First-principles data

Within r2SCAN, AgZn₂InSe₄ (#121) is found to have a volume of 25.3 Å³ per atom. Within PBEsol, zinc telluride (ZnTe) is found to have a volume of 27.9 Å³ per atom. Experimentally, ZnTe (F-43m) has a volume of 28.08 Å³/atom (diffraction). Pt₃Rh (#221) was studied in r2SCAN, where its volume equals 14.9 Å³ per atom. HfSeTe (#156) (+2% biaxial strain in the (0001) plane) was studied in LDA, where its volume equals 26.1 Å³ per atom. Ta₂CN (#156) was studied in HSE06, where its volume equals 13.4 Å³ per atom. BeS₂ (#205) was studied in r2SCAN, where its volume equals 14.2 Å³ per atom. K₂Mg₂PSb (#99) was studied in r2SCAN, where its volume equals 28.4 Å³ per atom. Within PET-OMat-S (machine-learned potential), InAl₃P₂As₂ (#38) is found to have a volume of 23.5 Å³ per atom. Within PBEsol+D3(BJ), LaGeAl₃ (#107) is found to have a volume of 19.6 Å³ per atom. Ge₂SeS (#26) was studied in rev-vdW-DF2, where its volume equals 22.8 Å³ per atom. LaAgPt2In2 (Cccm) was studied in r2SCAN, where its volume equals 21.4 Å³ per atom. titanium diselenide (TiSe₂) (#227) was studied in MS0, where its volume equals 23.0 Å³ per atom. In the lab, TiSe2 (P-3m1) shows a volume of 21.60 Å³/atom (diffraction). Ta₄RhAu₃ (#139) was studied in PET-OMat-S (machine-learned potential), where its volume equals 17.1 Å³ per atom. Within LDA, PbCdSn2Te4 (P2/m) is found to have a volume of 29.9 Å³ per atom. Sr₂Ni₂Si₅Ge (#38) (at 6 GPa) was studied in BEEF-vdW, where its volume equals 16.7 Å³ per atom. Within HSE06, CsKAgSb (#11) (-2.4% biaxial strain in the (001) plane) is found to have a volume of 38.1 Å³ per atom. Within PET-OMat-S+D3(BJ) (machine-learned potential), Al3NAs2 (I-4m2) (at 8 GPa) is found to have a volume of 16.4 Å³ per atom. CoNi₂CuAl₄ (#47) was studied in SevenNet-l3i5 (machine-learned potential), where its volume equals 12.2 Å³ per atom. Within PBEsol, W₄Mo (#2) is found to have a volume of 15.6 Å³ per atom. Within AM05, CuAl₄InO₈ (#160) is found to have a volume of 10.0 Å³ per atom. Within MACE-MPA-0 (machine-learned potential), IrNi (#221) is found to have a volume of 12.8 Å³ per atom. InAl₂PSb₂ (#44) was studied in HSE06, where its volume equals 27.8 Å³ per atom. BaPbF₄ (#123) was studied in PBEsol, where its volume equals 18.1 Å³ per atom. Nb₃Al₅As (#5) was studied in LDA, where its volume equals 16.0 Å³ per atom. Within PET-OMAD-S (machine-learned potential), t-hafnium oxide (+3% biaxial strain in the (110) plane) is found to have a volume of 11.4 Å³ per atom. As measured, unstrained HfO2 (P21/c) has a volume of 11.53 Å³/atom (diffraction). NaTaOCl₄ (#5) (-2.4% biaxial strain in the (100) plane) was studied in r2SCAN+D3(BJ), where its volume equals 21.6 Å³ per atom. Within rev-vdW-DF2, Sn₂Ge₂S₂TeSe (#6) is found to have a volume of 25.2 Å³ per atom. LaPdGaZn (R3m) was studied in PET-OMAD-S (machine-learned potential), where its volume equals 20.5 Å³ per atom. LaNb₂Ru₃ (#123) (+0.8% biaxial strain in the (100) plane) was studied in r2SCAN, where its volume equals 18.2 Å³ per atom. TlAg2InCl6 (R-3) was studied in LDA, where its volume equals 26.0 Å³ per atom. AuGaSe2 (P42/m) was studied in PBEsol, where its volume equals 29.1 Å³ per atom. Within HSEsol, Sn2Zn3O5 (R3m) is found to have a volume of 14.0 Å³ per atom.